DFT results

Task: estimate the G0W0@r2SCAN result for tetragonal NaMg₅O₅F (P4/mmm).
Answer: least direct gap by G0W0 from r2SCAN 7.87 eV and excess of the least direct gap over the band gap by G0W0 from r2SCAN 0.00 eV

Task: estimate the G0W0@r2SCAN result for rhombohedral Tl₂SrXeS₂ (R-3m) (start: r²SCAN).
Answer: least direct gap by G0W0 from r2SCAN 3.61 eV and excess of the least direct gap over the band gap by G0W0 from r2SCAN 0.09 eV

Task: estimate the G0W0@r2SCAN result for Be4TeSe3 (R3m) (start: r²SCAN).
Answer: least direct gap by G0W0 from r2SCAN 4.10 eV and excess of the least direct gap over the band gap by G0W0 from r2SCAN 0.91 eV

Task: estimate the G0W0@r2SCAN result for orthorhombic BeScAlO₄ (Pnma).
Answer: least direct gap by G0W0 from r2SCAN 8.17 eV and excess of the least direct gap over the band gap by G0W0 from r2SCAN 0.00 eV

Experiment gives Lu2O2S (P-3m1) an optical gap of 4.48 eV (at an unstated temperature, by diffuse reflectance, on a powder).
Task: estimate the G0W0@r2SCAN result for hexagonal Lu₂O₂S (P6₃/mmc).
Answer: least direct gap by G0W0 from r2SCAN 4.62 eV and excess of the least direct gap over the band gap by G0W0 from r2SCAN 0.00 eV

Task: estimate the G0W0@r2SCAN result for MgSiF6 (R-3).
Answer: least direct gap by G0W0 from r2SCAN 13.69 eV and excess of the least direct gap over the band gap by G0W0 from r2SCAN 0.00 eV

Q: What does G0W0@r2SCAN give for orthorhombic Al₄CO₄ (Cmc2₁) (start: r²SCAN)?
A: The least direct gap by G0W0 from r2SCAN is 6.40 eV and the excess of the least direct gap over the band gap by G0W0 from r2SCAN is 0.14 eV.

In the lab, RbF (Fm-3m) shows a band gap of 10.3 eV (NaCl structure).
Q: What does G0W0@r2SCAN give for rocksalt RbF (start: r²SCAN)?
A: The least direct gap by G0W0 from r2SCAN is 9.97 eV and the excess of the least direct gap over the band gap by G0W0 from r2SCAN is 0.11 eV.

Task: estimate the G0W0@r2SCAN result for cubic Ag₃NbSe₄ (P-43m) (start: r²SCAN).
Answer: least direct gap by G0W0 from r2SCAN 2.85 eV and excess of the least direct gap over the band gap by G0W0 from r2SCAN 0.38 eV

Q: What does G0W0@r2SCAN give for Na4SiO4 (C2/c) (start: r²SCAN)?
A: The least direct gap by G0W0 from r2SCAN is 6.64 eV and the excess of the least direct gap over the band gap by G0W0 from r2SCAN is 0.09 eV.